Computed values

Formula; Symmetry; Method; Largest spin moment on one atom [μB]; measured
Gd₉Co₇In₁₄; Fm-3m; PBE+U; 7.050; -
GdB₆ (gadolinium hexaboride); Pm-3m; GGA-PBEsol; 6.713; ordered moment 6.9 μB (for Gd, by neutron diffraction)